Simulation summary

At the rev-vdW-DF2 level, TlInCl6 (#5) shows a shear modulus (Hill average) of 7.64 GPa, a Young's modulus (Hill average) of 19.65 GPa, a highest zone-centre vibration of the computed cell of 261.1 cm⁻¹, an energy of mixing from InCl3 and TlCl3 in the C2/m structure of 0.838 meV/atom and a Poisson's ratio (Hill average) of 0.286.
At the PBEsol+SOC level, UWC2 (Pnma) (remark: doubtful: it includes the strain energy of another functional's geometry) shows a formation energy of -0.40 eV per atom.
According to HSE, RhPt2Sn4 (10-11) (#166) (film 10.9 angstroms in thickness) has a work function of 4.30 eV.
At the GGA-PBEsol level, a (110) surface slab of CuAl5 (t_film ≈ 9 Å, surface ∥ parent {111}_cubic, outermost Al → Mg) shows a mean distance to the nearest neighbour of 2.674 Å, a height between the outermost atoms of 7.478 Å and a distance from a replaced site to the nearest atom of the rest of the film of 2.724 Å.
According to r²SCAN, a neutral iron-on-magnesium antisite in MgLa2FeO6 (#148) (40 atoms per supercell, pure elements as reference) (remark: doubtful) has a formation energy of 1.62 eV.
At the r2SCAN+SOC level, a substitutional lanthanum impurity at the yttrium site in Mg3Y3CuSi2 (#189) (substituted fraction x = 1/9) shows a density of states within about 0.4 eV of the Fermi level of 0.339 states/eV per atom.
At the r²SCAN level, Ti6Ni7 (10-11) (#166) (film 8.1 angstroms in thickness) shows a magnetic moment of 0.23 μB per atom.
At the HSE level, MnGa2O4 (110) (#12) (film 11.5 angstroms in thickness) (remark: not the ground state) shows a magnetic moment of 0.71 μB per atom.
According to AM05, TiP4 (#15) (remark: doubtful: it includes the strain energy of another functional's geometry) has a formation energy of -0.46 eV per atom.
According to MN12-SX, K2Al2Se3S (#1) has a median energy of the optical transitions of 7.032 eV.
At the r²SCAN level, a neutral O interstitial in Ag7Cu (I4/mmm) (32-atom cell) shows a density of states within about 0.4 eV of the Fermi level of 0.264 states/eV per atom.
At the LDA level, a neutral Si-on-Ge antisite (site 7 of 7) in Ge7Si5 (Pm) (24-atom cell, Si-rich) (remark: doubtful: it includes the strain energy of another functional's geometry) shows a formation energy of 0.06 eV.
According to TASK, KTlSe3 (#36) has a hole mass (harmonic mean over directions) of 1.084 m_e.
At the HISS level, a substitutional silicon impurity at the germanium site in Cu2GeS3 (#44) (substituted fraction x = 1/5) shows a density of states within about 0.4 eV of the Fermi level of 0.004 states/eV per atom.
At the PBEsol+SOC level, NdAlH6 (11-20) (#166) (film 6.3 angstroms in thickness) shows an electron affinity of 4.56 eV.
According to DD-r2SCANH, a substitutional tantalum impurity at the tellurium site (3-fold site) in Ga2Te5 (#87) (substituted fraction x = 1/20) (remark: doubtful) has a calculated widest gap near the Fermi level of 0.476 eV and a calculated gap between filled and empty levels of 0.476 eV. As measured, Ga2Te5 (I4/m) has a smallest direct gap of 1.36 eV (film, optical absorption corrected for scattering).
According to HSE, Nb5Mo4Ru (110) (#123) (film 9.0 angstroms in thickness) (remark: doubtful: it includes the strain energy of another functional's geometry) has a surface energy of 2.86 J/m².
At the SCAN level, Pb2SnSSe2 (100) (#44) (film 6.3 angstroms in thickness) shows an ionization energy of 4.72 eV.
At the GGA-PBEsol level, a (110) surface slab of MnBiO4 (slab thickness of about 8 Å, surface indexed in the ordered cell) shows a magnetic moment of 0.33 μB per atom.
According to GGA-PBEsol, Al substituting for W in Ba3W2O9 (R-3c) (1 in 4) has a net spin moment of the cell of 3 μB and a largest spin moment on one atom of 0.532 μB.
At the HSE12 level, a substitutional germanium impurity at the arsenic site in Ba2CdAsBi (#36) (substituted fraction x = 1/6) shows a calculated widest gap near the Fermi level of 0.334 eV, a calculated gap between filled and empty levels of 0.334 eV, a net spin moment of the cell of 1 μB and a largest spin moment on one atom of 0.234 μB.
At the r²SCAN level, a substitutional nickel impurity at the ruthenium site (13-fold site) in NbRu3Si2 (#123) (substituted fraction x = 1/12) shows a lattice constant a of 2.882 Å, a lattice constant c of 9.650 Å, a mean distance from the doped site to its 13 nearest neighbours of 2.721 Å and a change in volume per atom of -0.625 %.
At the HSE level, MgHg3ZnTe5 (11-20) (#160) (film 4.5 angstroms in thickness) shows a calculated band gap of 2.38 eV.
According to HSE, a substitutional gold impurity at the silicon site (site 2 of 2) in two-layer pseudowollastonite (CaSiO3) (#15) (substituted fraction x = 1/6) has a lattice constant a of 11.71 Å, a lattice constant b of 7.034 Å, a lattice constant c of 10.63 Å, a mean distance from the doped site to its 4 nearest neighbours of 1.960 Å and a change in volume per atom of 2.439 %.